DFT results

In the lab, Sr2CoReO6 (I4/m) shows a volume of 12.30 Å³/atom (diffraction).
Q: What does r2SCAN meta-GGA give for Sr2CoReO6 [I4/m]?
A: The cell volume per atom is 12.2 Å^3/atom.

Task: estimate the r2SCAN+rVV10 result for CaCrSiS4 [I-4].
Answer: cell volume per atom 21.0 Å^3/atom